Simulation summary

At the HSE06 level, AuCa8B5N10 [P4/mmm] shows a calculated band gap of 2.3 eV.

At the HSE06 level, chalcopyrite BeGeAs2 shows a calculated band gap of 1.3 eV.

At the HSE06 level, Sn3O4 [P21/c] shows a calculated band gap of 2.7 eV. In experiments on Sn3O4 (P21/c), the band gap is 2.46 eV (powder, nanostructure, UV-vis diffuse reflectance).

At the HSE06 level, TiZnO3 [Fddd] shows a calculated band gap of 4.4 eV. Experimentally, TiZnO3 (R-3) has a band gap of 3.1 eV.